- YScGaN3 (P3m1), -2.25% biaxial strain in the (0001) plane, other dimensions held: rVV10 computed energy band gap 0.75 eV
- AgRhO2 (R-3m, No. 166): DFT (PBE) (remark: doubtful: it relaxed to a cell whose proportions differ from the given one's by over 8%) computed energy band gap 0.00 eV; vs lab value: band gap 1.7 eV (powder, diffuse reflectance)
- graphite (C) (P6_3/mmc, No. 194), +1% biaxial strain in the (0001) plane: DFT-LDA computed energy band gap 0.00 eV; vs lab value: unstrained C (graphite, P63/mmc): band gap 0.0 eV (0 K)
- MgZnO2 (P-6m2, No. 187), +2% uniaxial strain along [1-100]: HSE06@PBE computed energy band gap 2.97 eV; vs lab value: Mg0.5Zn0.5O (alloy): band gap 4.5 eV (film, metastable solid solution)
- TiTa3Al2C2 (P3m1), on the lattice of TiW3Al2C2: r2SCAN meta-GGA computed energy band gap 0.00 eV
- ZnSiN2 (P3m1, No. 156), +2% biaxial strain in the (0001) plane: PBE+D3(BJ) computed energy band gap 0.76 eV
- TlBiS2 (R-3m, No. 166): GW (G₀W₀@PBEsol) computed energy band gap 0.53 eV; vs lab value: band gap 0.4 eV
- InP, +2% uniaxial strain along [111], other dimensions held: GW (G₀W₀@PBE) computed energy band gap 1.01 eV; vs lab value: unstrained InP (F-43m): band gap 1.35 eV (300 K)